Simulation summary

Compound & Symmetry & Case & Functional & Remark & Result & experiment \\
\hline
trigonal Ta4Nb4CN3 & P3m1 & neutral vacant nitrogen site (site 2 of 3), supercell size: 48 atoms, reference: pure elements & r2SCAN+SOC & doubtful: it includes the strain energy of another functional's geometry & formation energy E_f 3.2 eV & - \\
RuB2 & Pmmn & Zn substituting for Ru, 1 in 8 & HSE06 & - & ΔE_sub 3.7 eV & - \\
YNiAl5 & P4/mmm & Sc substituting for Y, 1 in 4 & PET-OMAD-S (machine-learned potential) & - & ΔE_sub 0.0 eV & - \\
triclinic Cd3B2O6 & P-1 & neutral vacant boron site (site 1 of 2), supercell size: 44 atoms, reference: pure elements & r2SCAN+D3(BJ) & doubtful: it includes the strain energy of another functional's geometry & formation energy E_f 9.3 eV & - \\
matlockite-type bismuth(III) oxybromide & - & two-dimensional structure, number of layers: 2 & GW (G0W0@r2SCAN) & - & calculated energy band gap 3.7 eV & bulk BiOBr (matlockite, P4/nmm): band gap 2.64 eV (indirect) \\
hexagonal Zn7Al & P-6m2 & neutral vacant zinc site (site 2 of 3), supercell size: 48 atoms & r²SCAN & - & avg. 1NN radial relaxation around the defect (+ outward, − inward) -0.120 Å; maximum change in position of a host atom 0.231 Å & - \\
Pb3SnS2Se2 & Pmm2 & - & PBEsol & - & calculated HOMO-LUMO energy gap ΔEHL 0.000 eV & - \\
orthorhombic GeSnC3 & Imm2 & - & r²SCAN & - & formation energy 1.1 eV atom⁻¹ & - \\
trigonal PtSbSe & P3m1 & - & BEEF-vdW & doubtful: it includes the strain energy of another functional's geometry & formation energy -0.3 eV atom⁻¹ & - \\
(11-20) hexagonal BaZn surface & P6_3/mmc & thickness t = 11.5 Å & AM05 & doubtful: it includes the strain energy of another functional's geometry & γ_surf 0.7 J/m² & - \\
monoclinic Al2Se5 & C2/m & two-dimensional structure, layer number N = 1 & r2SCAN+D3(BJ) & - & conduction-band effective mass 0.32 mₑ & - \\
orthorhombic GaBNP & Pmc2_1 & boron-site aluminum, 1 of 8 replaced & r²SCAN & - & cell length a 3.275 Å; cell length b 5.717 Å; unit cell dimension c 5.207 Å; average distance from the dopant site to its 2 nearest neighbors 1.883 Å; change in average atomic volume 3.186 % & - \\
orthorhombic Mo2IrRh & Pmm2 & neutral vacant rhodium site, supercell size: 32 atoms, reference: pure elements & PBEsol & - & formation energy E_f 3.4 eV & - \\
orthorhombic CsPbI2Cl & Pmn2_1 & - & r²SCAN & - & energy of mixing ΔE_mix (reference states: CsPbI3 and CsPbCl3, both in space group Pnma) 12.96 meV atom⁻¹ & - \\
trigonal Ni6AuAg3In2 & P3m1 & - & MGGAC & - & average DOS within approximately ±0.4 eV of the Fermi level 0.921 states/eV per atom & - \\
triclinic Ca3LaPt8 & P1 & - & PBEsol & - & average DOS within approximately ±0.4 eV of the Fermi level 0.594 states/eV per atom & - \\
tetragonal ordered IrIn0.5Ga0.5 & P4/mmm & - & vdW-DF3-opt1 & - & average DOS within approximately ±0.4 eV of the Fermi level 0.337 states/eV per atom & - \\
chalcopyrite CuBS2 & - & - & TPSSh & - & calculated widest DOS gap near the Fermi level EF 2.460 eV; calculated HOMO-LUMO energy gap ΔEHL 2.460 eV & band gap 3.61 eV (powder, UV-Vis diffuse reflectance) \\
monoclinic Y2ScNiZn2 & P2/m & - & HSE06 & - & average DOS within approximately ±0.4 eV of the Fermi level 0.544 states/eV per atom; energy of mixing ΔE_mix (reference states: Sc3NiZn2 and Y3NiZn2, both in space group Cmmm) 26.70 meV atom⁻¹ & - \\
La3Ta2N6 & - & (101) film, about 12 Å thick, with Cr for the outermost Ta & PBEsol & - & E_vac − EF 3.3 eV & - \\
tetragonal barium ferroniobate & P4/mmm & neutral vacant iron site, supercell size: 40 atoms, reference: pure elements & r²SCAN & not the ground state; doubtful & formation energy E_f 3.4 eV & - \\
(110) orthorhombic Mg3IrCu surface & Cmcm & thickness t = 8.6 Å & r2SCAN+SOC & doubtful & average DOS within approximately ±0.2 eV of the Fermi level 0.364 states/eV per atom & - \\
orthorhombic TaAu5 & Amm2 & - & r²SCAN & - & average DOS within approximately ±0.2 eV of the Fermi level 0.440 states/eV per atom; polycrystalline shear modulus in the Voigt-Reuss-Hill approximation 34.55 GPa; E_VRH 97.00 GPa; VRH Poisson's ratio 0.404; longitudinal sound velocity vl (polycrystalline) 3.401 km s⁻¹; isotropic aggregate VS 1.367 km s⁻¹ & - \\
L12 Fe3Ga & - & iron-site silicon, 1 of 24 replaced & HSE06 & doubtful: the cells may differ in a second way, such as a distortion that only some of them made, so their differences needn't come from the stated change & average DOS within approximately ±0.4 eV of the Fermi level 0.352 states/eV per atom; spin polarisation of the electronic states near the Fermi level -34.70 %; net spin magnetization integrated over the cell 65.64 μ_B; maximum atom-resolved spin moment 3.156 μ_B & - \\